Calculated properties

Compound	Space group	System	Functional	Remark	Result	observed
OsBi$_6$O$_{12}$	R$\bar{3}$	under 8 GPa pressure	r²SCAN	-	lattice parameter along the a axis 10.08 Å; c 9.154 Å; ρ 10.13 g/cm3; average nearest-neighbor distance 2.089 Å; minimum first-shell coordination distance d$_{min}$ of Os 1.933 Å; longest Os bond length in the first coordination shell 1.933 Å	-
Na2Cu2CaBi2	R-3m	-	PET-MAD-S 1.6 (machine-learned potential)	-	polycrystalline shear modulus in the Voigt-Reuss-Hill approximation 23.44 GPa; Hill Young's modulus E$_H$ 57.23 GPa; C11 93.57 GPa; C12 31.19 GPa; C13 15.45 GPa; C33 35.98 GPa	-
Hf3Nb3Ge2Si	P-62m	-	r²SCAN	doubtful: two programs disagree under PBEsol	extinction coefficient κ (λ = 589 nm) 3.802	-
Cd$_3$Sn$_2$Se$_2$Te$_3$	C2/m	-	r²SCAN	-	enthalpy of formation -0.4 eV/atom	-
SF6	Im-3m	at 6 GPa	rev-vdW-DF2	doubtful	hole effective mass m$_h$* harmonically averaged over directions 4.675 m₀	-
hexagonal strontium nickelate	P6$_3$/mmc	uniaxial strain ε = +1.5% along [1$\bar{1}$00]	PBEsol	-	mean atomic volume 12 Å^3/atom	-
2H-tin(IV) sulfide	-	-	HSE06+D3	-	lattice parameter along the a axis 3.648 Å; c 6.080 Å; ρ 4.332 g/cm3; average nearest-neighbor distance 2.557 Å; minimum first-shell coordination distance d$_{min}$ of Sn 2.557 Å; longest Sn bond length in the first coordination shell 2.557 Å	a = 3.652, c = 5.902 Å (hexagonal, single crystal, halogen-free vapor transport, 5% excess sulfur, X-ray diffraction), density = 4.5 g/cm³ (288 to 298 K)
As10Te3	R-3m	-	r²SCAN+D3(BJ)	-	lattice parameter along the a axis 3.859 Å; c 71.85 Å; ρ 6.085 g/cm3; average nearest-neighbor distance 2.650 Å; minimum first-shell coordination distance d$_{min}$ of Te 2.774 Å; longest Te bond length in the first coordination shell 2.940 Å	-
Fe$_2$S$_3$N	C2/m	C2/m-ordered, unlike-pair fraction 50%	r²SCAN+rVV10	-	electronic DOS in a window of about ±0.4 eV centered on the Fermi energy 0.363 states/eV per atom; relative energy vs. Pm ordering 5.152 meV atom⁻¹	-
Co$_2$Ni$_2$Cu$_3$	Imm2	uniaxial strain ε = -1% along [001]	HSE06	-	total magnetic moment per atom 0.8 Bohr magnetons per atom	-
tetradymite-type Sb2SeTe2	R-3m	+1.8% shear strain between [1-100] and [0001]	PET-MAD-S 1.6+D3(BJ) (machine-learned potential)	-	energy relative to the unstrained structure 0.483 meV atom⁻¹; shearing stress (τ) 0.276 GPa	-
SrLaCuS$_3$	Cmcm	uniaxial strain ε = -0.8% along [010]	r²SCAN	-	computed smallest valence-to-conduction band gap at the same k-point 1.850 eV	unstrained SrLaCuS3 (alloy, Pnma): band gap = 1.86 eV (diffuse reflectance)
Sr$_2$NaAuO$_4$	P4/mmm	-	PBEsol	doubtful: two programs disagree under PBEsol	hole effective mass m$_h$* harmonically averaged over directions 1.268 m₀	-
Ba2NiAl	R3m	-	HSE06	-	mean atomic volume 38 Å^3/atom	-
Ni6ZnGe	P-6m2	-	r²SCAN	-	ρ 9.213 g/cm3; average nearest-neighbor distance 2.483 Å; lattice parameter along the a axis 5.016 Å; c 4.055 Å; average Ge-site bond length (12 nearest neighbors) 2.505 Å	-
Al$_2$B$_5$N$_4$As$_3$	R3m	-	r²SCAN+rVV10	-	lattice parameter along the a axis 2.908 Å; c 61.75 Å; ρ 4.282 g/cm3; average nearest-neighbor distance 1.764 Å	-
Ta6FeP2	P-62m	+3.38% shear strain between [1-100] and [11-20]	TM	-	electronic DOS in a window of about ±0.2 eV centered on the Fermi energy 0.690 states/eV per atom	-
AgAu$_2$InSb$_2$	P$\bar{4}$m2	-	PBEsol	without LO-TO splitting	highest optical phonon frequency at Γ 148 cm⁻¹	-
Ti$_2$MoSi$_2$	P4/mbm	-	PBEsol+SOC	-	electronic DOS in a window of about ±0.2 eV centered on the Fermi energy 0.422 states/eV per atom	-
niobium(II) sulfide	P$\bar{6}$m2	under biaxial strain of +1.5% in the (0001) plane	LDA	-	mean atomic volume 15 Å^3/atom	unstrained NbS (P-6m2): volume = 15.55 Å³/atom (diffraction)
Sc$_3$BN$_4$	Imm2	-	HSE06	doubtful: the result may have an error that comes from the set-up or the analysis	Sc-site bond distance averaged over the first neighbor shell 2.108 Å	-
Hf$_2$Ga$_3$	Cmcm	-	MS-PBEl	-	mean atomic volume 18 Å^3/atom	Hf2Ga3 (Fdd2): volume = 17.53 Å³/atom (diffraction)
In$_5$Ga$_2$ScN$_8$	P3m1	-	MACE-MPA-0 (machine-learned potential)	-	C44 47.40 GPa; Poisson's ratio (Voigt–Reuss–Hill average) 0.303; longitudinal wave speed c$_L$ in a polycrystal 5.629 km/s; polycrystalline shear wave velocity 2.991 km/s; Debye temperature from elastic constants 405.1 K	-
hydrogen chloride	Pnma	under 6 GPa pressure	SevenNet-0+D3(BJ) (machine-learned potential)	-	mean atomic volume 14 Å^3/atom	HCl (Cmc21) at ambient pressure: volume = 19.77 Å³/atom (diffraction)